First-principles data

rev-vdW-DF2 run on SnPtS2Se2 (P3m1), V_S^× defect (next to 3 Sn), 24-atom cell, from the pure elements finished: defect formation energy = 1.55 eV
PET-OMat-S (machine-learned potential) run on CdSnSb2 (P3m1) finished: B_0 = 35 GPa
GGA-PBE run on Hf3Si3N8 (R3), H_i^× defect, 28-atom cell (remark: doubtful) finished: total magnetization of the cell = 0.319 μ_B, largest on-site spin moment = 0.039 μ_B
rVV10 run on WHfS2Te2 (P3m1) finished: N(E) within ~0.4 eV of E_F = 0.433 states/eV per atom
r2SCAN meta-GGA run on cubic CsCdBr3 finished: m_e* = 0.19 m₀
LAK run on ThSiO4 (I4_1/amd) finished: volume = 13.7 Å³/atom [lab value: volume 13.39 Å³/atom (diffraction)]
GGA-PBE run on Al3PAs2(11-20) surface (P3m1), 6.0 Å film finished: mean nearest-neighbour distance = 2.412 Å, film thickness t from the outermost nuclear positions = 4.533 Å, separation of the closest pair of atoms = 2.339 Å
GGA-PBE run on NaSr2O6Cl (Fm-3m), V_O^× defect, 40-atom cell, from the pure elements (remark: doubtful: it includes the strain energy of another functional's geometry) finished: defect formation energy = 1.06 eV
DFT-LDA run on GaAl3N4 (R-3m), O_i^× defect, 32-atom cell finished: calculated largest gap near E_F = 3.031 eV, calculated energy gap between occupied and unoccupied states = 3.031 eV [lab value: Al0.75Ga0.25N (alloy, wurtzite, P63mc): band gap 5.25 eV (film, 300 K, deep-UV photoluminescence)]
PBEsol+D3(BJ) run on InGa2PSb2(1 0 0) surface (I-4m2), 6.4 Å film (remark: doubtful) finished: E_vac − E_F = 4.57 eV
r2SCAN meta-GGA run on Ti2GeSi3(1 0 0) surface (C2), 6.4 Å film finished: E_vac − E_F = 4.27 eV
PBE+D3(BJ) run on BiSbTe3 (C2/m), sheet, 1 layer finished: harmonic mean of the directional hole effective masses = 0.497 m₀
GGA-PBE run on Ge3SSeTe(0 1 0) surface (Cm), 8.0 Å film finished: ionization potential = 4.94 eV
DFT-LDA run on SnSi3 (P2/m) (remark: doubtful: it includes the strain energy of another functional's geometry) finished: ΔH_f = 0.11 eV/atom
GGA-PBEsol run on fluorite ThO2, N_O defect, 1 in 16 finished: total magnetization of the cell = 1 μ_B, largest on-site spin moment = 0.522 μ_B
MACE-MPA-0+D3(BJ) (machine-learned potential) run on CdZn5S4Se2 (Cm) finished: B_0 = 70 GPa